Simulation summary

compound; space group; system; theory; theoretical electronic band gap [eV]; observed
ordered Ba0.5Sr0.5Pb3; Fm-3m; -; PBE+D3(BJ); 0.00; -
ordered Ga0.4Al0.6P0.4As0.6(100) slab; Imm2; t_film = 8.0 Å; PBEsol+D3(BJ); 1.17; -
AlN (aluminium nitride); -; (110) surface slab, thickness ≈ 11 Å, B substituted for the outermost Al; PBEsol; 1.22; -
CsRbAgSbCl6; F-43m; -; LDA (VWN); 1.05; -
orthorhombic GeS; Pnma; -; PBE0@PBE; 2.62; band gap = 1.7 eV (orthorhombic distorted rocksalt)
ScAu2In; Fm-3m; -; PBEsol; 0.00; -
YAlO3 (yttrium monoaluminate); R-3c; -; HSE06@PBE; 7.03; -
TaMo2; Fmmm; -; PBEsol; 0.00; -
beta-indium(II) selenide; -; -; HSE06@PBE; 0.98; band gap = 1.34 eV (as the energy of the lowest free exciton, at 17 K, by optical absorption, on a single crystal)
HfO2 (hafnium dioxide); P42/nmc; (100) slab, t_film = 3.6 Å; HSE06@PBE; 5.59; bulk HfO2 (phase not stated): band gap = 6.0 eV
γ-gallium monoselenide; -; ultrathin sheet, 2-layer; PBEsol+D3(BJ); 1.61; GaSe (R3m): band gap = 2.3 eV (film, doped, 3 layers, 77 K, Scanning tunnelling spectroscopy)
AlVSe2S2; Pm; sheet, 1 layer; LDA; 0.00; -
Pb6S3SeTe2(100) slab; C2/m; t_film = 13.2 Å; HSE06; 1.46; -
PI3 (phosphorus(III) iodide); R-3; -; GW (G0W0@PBE); 2.74; -
CaPd2As2(100) slab; I4/mmm; t_film = 6.4 Å; r²SCAN+rVV10; 0.00; bulk CaPd2As2 (I4/mmm): band gap = 0 eV (a metal, no gap)
CoPdNi; -; (11-20) surface slab, thickness ≈ 8 Å, Pt substituted for the outermost Pd; PW91; 0.00; -